Comparing methods with experiment: volume

V2O5 (C2/m): calculated: r2SCAN 12.75 Å³/atom; HSE06 13.81 Å³/atom; PBE+D3(BJ) 11.85 Å³/atom; r2SCAN+U 12.78 Å³/atom; PBEsol 12.52 Å³/atom | experiment: 12.42 Å³/atom (diffraction)
Pr21Fe8C12Bi7 (Fm-3m): calculated: r2SCAN 23.03 Å³/atom | experiment: 22.19 Å³/atom (293 K, diffraction)
C6H21Cl3N2 (P21): calculated: r2SCAN+rVV10 9.35 Å³/atom | experiment: 9.87 Å³/atom (diffraction)
Zr2CoH5 (P4/ncc): calculated: r2SCAN 8.38 Å³/atom | experiment: 8.40 Å³/atom (diffraction)
Fe(NO3)3·5H2O (P-1): calculated: r2SCAN+U+rVV10 8.95 Å³/atom | experiment: 9.26 Å³/atom (100 K, diffraction)
rock-salt TmSb: calculated: PBEsol 28.67 Å³/atom; r2SCAN+rVV10 28.13 Å³/atom; TM 28.95 Å³/atom; PBE 30.38 Å³/atom; r2SCAN 28.54 Å³/atom | experiment: 29.65 Å³/atom (diffraction); 28.14 Å³/atom (diffraction)
PdUSe3 (Pnma): calculated: r2SCAN 22.67 Å³/atom | experiment: 22.22 Å³/atom (diffraction)
cubic PtBi2: calculated: SevenNet-l3i5 (machine-learned potential) 26.52 Å³/atom; r2SCAN 25.85 Å³/atom; PBEsol 25.32 Å³/atom; LDA 24.59 Å³/atom; PBE 26.57 Å³/atom | experiment: 25.09 Å³/atom (diffraction); 25.08 Å³/atom (diffraction)